NaBeN in P63/mmc
functional: DFT (r2SCAN)
cell volume per atom: 9.9 Å^3/atom

TaS2 in R-3m, -1.6% biaxial strain in the (0001) plane
functional: rVV10
cell volume per atom: 19.8 Å^3/atom
lab value: unstrained TaS2 (Fmm2): volume = 35.06 Å³/atom (diffraction)

Cd5ZnTe3SSe2 in Cm
functional: DFT (r2SCAN)
cell volume per atom: 30.2 Å^3/atom

BaPdO3 in Pm-3m
functional: WC
cell volume per atom: 13.2 Å^3/atom

Zr8Fe3Ni in P422
functional: hybrid DFT (HSE06)
cell volume per atom: 18.6 Å^3/atom

ScZrN in P-6m2
functional: rev-vdW-DF2
cell volume per atom: 15.8 Å^3/atom

CoO in Cmc21
functional: DFT (r2SCAN)
remark: doubtful: it relaxed to a cell whose proportions differ from the given one's by over 8%
cell volume per atom: 11.5 Å^3/atom
lab value: CoO (Fm-3m): volume = 9.65 Å³/atom (diffraction)

AgAuGa2Se4 in P2/m
functional: DFT (PBEsol)
cell volume per atom: 29.4 Å^3/atom

YTiNbIr2 in I-4m2
functional: DFT (PBEsol)
cell volume per atom: 19.4 Å^3/atom

LaSiAl3 in I4mm
functional: r2SCAN+SOC
cell volume per atom: 20.2 Å^3/atom

Hf2GeSiO8 in C2/m
functional: BEEF-vdW
cell volume per atom: 10.8 Å^3/atom

Tl2S in P-3m1
functional: r2SCAN-L
cell volume per atom: 32.9 Å^3/atom
lab value: volume = 28.71 Å³/atom (diffraction)